Computed values

[r²SCAN+D3(BJ)-ATM] hexagonal Nb₄AlGeC₂ in P-6m2, hexagonal: D(E) averaged from about 0.4 eV below to about 0.4 eV above E_F = 0.394 states/eV per atom
[GGA-PBEsol] In6GaN7 in R-3: elastic stiffness constant C44 = 95.92 GPa, Poisson's ratio ν_H in the Hill approximation = 0.254
[HSE03] monoclinic TiNb₂Si₃Ge₃ in C2, monoclinic: D(E) averaged from about 0.4 eV below to about 0.4 eV above E_F = 0.249 states/eV per atom, mixing energy relative to TiNb₂Ge₆ and TiNb₂Si₆ in the C222 structure = 21.30 meV/atom
[PET-OMat-S (machine-learned potential)] (11-20)-oriented rhombohedral B₅SbAs₄ surface in R3m, rhombohedral, film 3.4 angstroms in thickness: surface energy γ = 0.98 J/m²
[PET-OMat-S (machine-learned potential)] orthorhombic CoPd₃Ni₃ in Imm2, orthorhombic: atomic volume = 12.9 A^3/atom
[HSE] α-copper(II) orthovanadate in P-1, triclinic, Sb-on-vanadium substitution, 1 out of 4: theoretical maximum gap around the Fermi energy = 3.071 eV, theoretical energy separation between the highest filled and lowest empty states = 3.071 eV, net spin magnetic moment per cell = 6 μ_B, largest local spin magnetic moment μ_spin = 0.770 μ_B [measured: undoped Cu3V2O8 (P-1): band gap 2.18 eV (powder, diffuse reflectance)]
[HSE] (110)-oriented tetragonal Nb₅Te₄ surface in I4/m, tetragonal, film 21.8 angstroms in thickness: workfunction = 3.91 eV
[r²SCAN+SOC] hexagonal TiNbCN in P-6m2, hexagonal, P-on-C substitution (next to 5 Nb), P doping level: 16.7%: D(E) averaged from about 0.4 eV below to about 0.4 eV above E_F = 0.460 states/eV per atom
[optPBE-vdW] MgPb4Se5 in C2/m (remark: doubtful: it includes the strain energy of another functional's geometry): E_form = -0.72 eV/atom
[GGA-PBEsol] cubic perovskite TlMnCl3 in Pm-3m, O substituting for Cl, 1 in 18: substitution energy = -0.02 eV
[HSE] (010)-oriented orthorhombic Ba₂SrPd surface in Immm, orthorhombic, film 9.1 angstroms in thickness (remark: doubtful: it includes the strain energy of another functional's geometry): surface energy γ = 0.35 J/m²
[r²SCAN] triclinic CaGe₂O₅ in P-1, triclinic, In-on-Ge substitution (site 1 of 3), 1 out of 8: a-axis length = 5.513 Å, unit cell dimension b = 5.588 Å, lattice parameter c = 7.046 Å, ⟨d_NN⟩ (dopant site, 6-fold coordination) = 2.122 Å, change in average atomic volume = 4.528 %
[r²SCAN] orthorhombic CuBSTe in I2₁2₁2₁, orthorhombic: B_0 = 88 GPa
[PET-OMat-S (machine-learned potential)] triclinic Cu₇GaAl₄ in P-1, triclinic: atomic volume = 13.1 A^3/atom
[HISS] tetragonal Sc₄ZrZn in P4/mmm, tetragonal: theoretical band-gap energy = 0.00 eV
[PET-OMAD-S (machine-learned potential)] Ta3Mo2Rh in Cmmm, (010) surface, 13.4 Å film: surface energy γ = 3.30 J/m²
[r²SCAN] trigonal LaZrNi₂Ge₂ in P-3m1, trigonal: atomic volume = 18.4 A^3/atom
[GGA-PBEsol] tetragonal ScIrAu₂ in P4/mmm, tetragonal, neutral Au vacancy, 32-atom supercell, elemental reference states: defect formation energy = 1.73 eV
[WC] cubic MoNi₇ in Fm-3m, cubic: D(E) averaged from about 0.4 eV below to about 0.4 eV above E_F = 1.442 states/eV per atom, spin polarization near the Fermi level = -12.09 %, largest local spin magnetic moment μ_spin = 0.443 μ_B
[HISS] (100)-oriented tetragonal Ca₃Pd₂ surface in P4/mbm, tetragonal, film 15.4 angstroms in thickness: workfunction = 3.01 eV
[LDA] (010)-oriented orthorhombic Pb₃S₂Se surface in Immm, orthorhombic, film 12.0 angstroms in thickness: ionization energy = 4.74 eV
[GGA-PBEsol] Y3Ni2Zn in P4/mmm, (101) surface, 9.7 Å film: workfunction = 3.56 eV
[GGA-PBEsol] triclinic RbAuI₄O₁₂ in P1, triclinic, neutral Au interstitial, simulation box of 36 atoms (remark: doubtful: it relaxed to a cell whose proportions differ from the given one's by over 8%): net spin magnetic moment per cell = 1 μ_B, largest local spin magnetic moment μ_spin = 0.450 μ_B
[r²SCAN] monoclinic Ta₆W₅Al in C2/m, monoclinic, Zr-on-W substitution (site 3 of 3), 1 out of 10: substitution energy = 1.00 eV
[r²SCAN] Ag5Se in P-62m, (10-10) surface, 4.4 Å film: D(E) averaged from about 0.2 eV below to about 0.2 eV above E_F = 0.401 states/eV per atom
[GGA-PBEsol] cubic Pd₂CuSn in Fm-3m, cubic: atomic volume = 15.1 A^3/atom
[mBEEF] hexagonal Pt₂Si₃ in P6₃/mmc, hexagonal, Bi-on-Si substitution (6-fold site), Bi doping level: 4.17%: D(E) averaged from about 0.4 eV below to about 0.4 eV above E_F = 0.299 states/eV per atom
[r²SCAN] tetragonal Sc₄PdAg₃ in P4/mmm, tetragonal, neutral Sc vacancy (8-fold site), 32-atom supercell, elemental reference states: defect formation energy = 2.02 eV
[TM] Ga3Se4 in P-43m, neutral C interstitial, 28-atom cell, Se-rich (remark: doubtful: it includes the strain energy of another functional's geometry): defect formation energy = 2.10 eV
[r²SCAN] rhombohedral Sc₂SiTe in R-3m, rhombohedral, P-on-Si substitution, 1 out of 7: substitution energy = -2.22 eV
[LDA] trigonal In₃Ga₃S₂Se₄ in P3m1, trigonal: theoretical energy separation between the highest filled and lowest empty states = 0.099 eV
[GGA-PBEsol] monoclinic BaSr₂IrO₆ in C2/m, monoclinic: E_form = -2.07 eV/atom